Simulation summary

Within DD-RSH-CAM, InS [Pnnm] (uniaxial strain ε = -1.5% along [100]) is found to have a computed smallest direct gap of 2.713 eV. Measurements on unstrained InS (orthorhombic, Pnnm) find a smallest direct gap of 2.58 eV (single crystal, 10 K, optical absorption). Within PBEsol, MnRhP [P-62m] is found to have an elastic constant C13 of 149.5 GPa, an elastic constant C33 of 279.8 GPa, an elastic constant C44 of 103.5 GPa, a largest spin moment on one atom of 3.081 μB, a Poisson's ratio (Hill average) of 0.329 and a longitudinal speed of sound in a polycrystal of 6.218 km/s. Within r²SCAN+D3(BJ), NbVI6 [P-31m] (uniaxial strain ε = +1.5% along [11-20]) is found to have a largest spin moment on one atom of 2.467 μB, an energy relative to the unstrained cell of 0.422 meV/atom and a uniaxial stress, positive in tension of 0.303 GPa. ordered Hf0.5Zr0.5SiC2 [P3m1] was studied in PET-OMat-S (machine-learned potential), where its shear modulus (Hill average) equals 34.81 GPa, its Young's modulus (Hill average) equals 97.32 GPa, its elastic constant C11 equals 279.1 GPa, its elastic constant C12 equals 93.42 GPa, its elastic constant C13 equals 89.89 GPa and its elastic constant C33 equals 329.2 GPa. Within PBEsol, V3WSi2C6 [P3m1] (ordered P3m1 structure with 17% unlike-atom pairs) is found to have an energy relative to the P3m1 order with 0% unlike pairs of -10.65 meV/atom. AlMo3 [Immm] was studied in PBEsol, where its volume equals 15.1 Å³ per atom. W3MnSe8 [R-3m] was studied in rev-vdW-DF2, where its formation energy equals -0.30 eV per atom. BaBiSbO6 [P312] (in the BaBiAsO6 lattice) was studied in HSE06, where its computed smallest direct gap equals 4.107 eV. Within r2SCAN, A15 Cr3Rh [Pm-3n] (+1% biaxial strain in the (001) plane) is found to have a volume of 12.3 Å³ per atom. Hf2ZrO [Cc] was studied in HSE06, where its computed band gap equals 0.00 eV. Within rev-vdW-DF2, SnPt2O6 [C2/m] (strained +3% in shear between [001] and [010]) (remark: doubtful) is found to have a hole mass (harmonic mean over directions) of 2.091 m_e. Within r2SCAN, HfTa2C [Cmmm] (uniaxial strain ε = +1% along [100]) is found to have a longest distance from Ta to its first shell of neighbours of 2.139 Å and a mean transverse strain of -0.200 %.